{"formula": "CdAs2O6", "sg": "P-31m", "case": "+1.5% biaxial strain in the (0001) plane", "xc": "DFT (PBEsol)", "remark": "without LO-TO splitting", "highest-frequency Γ mode without LO–TO splitting [cm-1]": 711}
{"formula": "rutile TiO2", "case": "+2% uniaxial strain along [100], other dimensions held", "experimental value": "unstrained TiO2 (P42/mnm): highest zone-centre phonon 828 cm⁻¹ (300 K, polarised Raman)", "xc": "DFT (PBEsol)", "remark": "without LO-TO splitting", "highest-frequency Γ mode without LO–TO splitting [cm-1]": 769}
{"formula": "Hf2Zr3S10", "case": "2D slab, -1.2% biaxial strain in its plane", "xc": "DFT (PBE)", "remark": "without LO-TO splitting", "highest-frequency Γ mode without LO–TO splitting [cm-1]": 337}
{"formula": "α-GeS", "xc": "r²SCAN+rVV10", "remark": "without LO-TO splitting", "highest-frequency Γ mode without LO–TO splitting [cm-1]": 340}
{"formula": "Ge3Si", "sg": "P63mc", "xc": "DFT (PBE)", "remark": "without LO-TO splitting", "highest-frequency Γ mode without LO–TO splitting [cm-1]": 378}
{"formula": "WS2", "sg": "P6_3/mmc", "case": "+3% biaxial strain in the (0001) plane", "experimental value": "unstrained WS2 (P63/mmc): highest zone-centre phonon 438.3 cm⁻¹ (powder, 300 K, infrared reflectance)", "xc": "PBE+D3(BJ)", "remark": "without LO-TO splitting", "highest-frequency Γ mode without LO–TO splitting [cm-1]": 423}
{"formula": "K4HgP2", "sg": "R-3m", "experimental value": "highest zone-centre phonon 341 cm⁻¹ (powder, far-infrared absorption)", "xc": "DFT-LDA", "remark": "without LO-TO splitting", "highest-frequency Γ mode without LO–TO splitting [cm-1]": 342}
{"formula": "CsBr", "sg": "Fm-3m", "case": "on the lattice of CsCl", "experimental value": "unstrained CsBr (Pm-3m): highest zone-centre phonon 76.39 cm⁻¹ (measured phonon dispersion)", "xc": "DFT (PBEsol)", "remark": "without LO-TO splitting", "highest-frequency Γ mode without LO–TO splitting [cm-1]": 97}
{"formula": "Al2AsP", "sg": "P-4m2", "case": "+3% uniaxial strain along [001]", "xc": "DFT-LDA", "remark": "without LO-TO splitting", "highest-frequency Γ mode without LO–TO splitting [cm-1]": 412}
{"formula": "zinc blende CuBr", "case": "-0.8% uniaxial strain along [110]", "experimental value": "unstrained CuBr (F-43m): highest zone-centre phonon 135 cm⁻¹ (77 K, inelastic neutron scattering)", "xc": "BLYP", "remark": "without LO-TO splitting", "highest-frequency Γ mode without LO–TO splitting [cm-1]": 107}
{"formula": "Cd4ZnTe5", "sg": "Imm2", "xc": "Stillinger-Weber (force field)", "remark": "without LO-TO splitting", "highest-frequency Γ mode without LO–TO splitting [cm-1]": 257}
{"formula": "HgZn5SeTe5", "sg": "P3m1", "xc": "DFT (PBEsol)", "remark": "without LO-TO splitting", "highest-frequency Γ mode without LO–TO splitting [cm-1]": 217}
{"formula": "GaAlSb2", "sg": "P-4m2", "case": "-2% biaxial strain in the (001) plane", "xc": "PET-OMAD-S (machine-learned potential)", "remark": "without LO-TO splitting", "highest-frequency Γ mode without LO–TO splitting [cm-1]": 330}
{"formula": "Ge5Si", "sg": "P3m1", "xc": "DFT (PBEsol)", "remark": "without LO-TO splitting", "highest-frequency Γ mode without LO–TO splitting [cm-1]": 392}
{"formula": "ε-InSe", "sg": "P-6m2", "case": "-2% biaxial strain in the (0001) plane", "experimental value": "unstrained InSe (P-6m2): highest zone-centre phonon 226 cm⁻¹ (Raman scattering)", "xc": "PBE+D3(BJ)", "remark": "without LO-TO splitting", "highest-frequency Γ mode without LO–TO splitting [cm-1]": 232}
{"formula": "Mg4SSeTe2", "sg": "R3m", "xc": "MACE-MPA-0 (machine-learned potential)", "remark": "without LO-TO splitting", "highest-frequency Γ mode without LO–TO splitting [cm-1]": 342}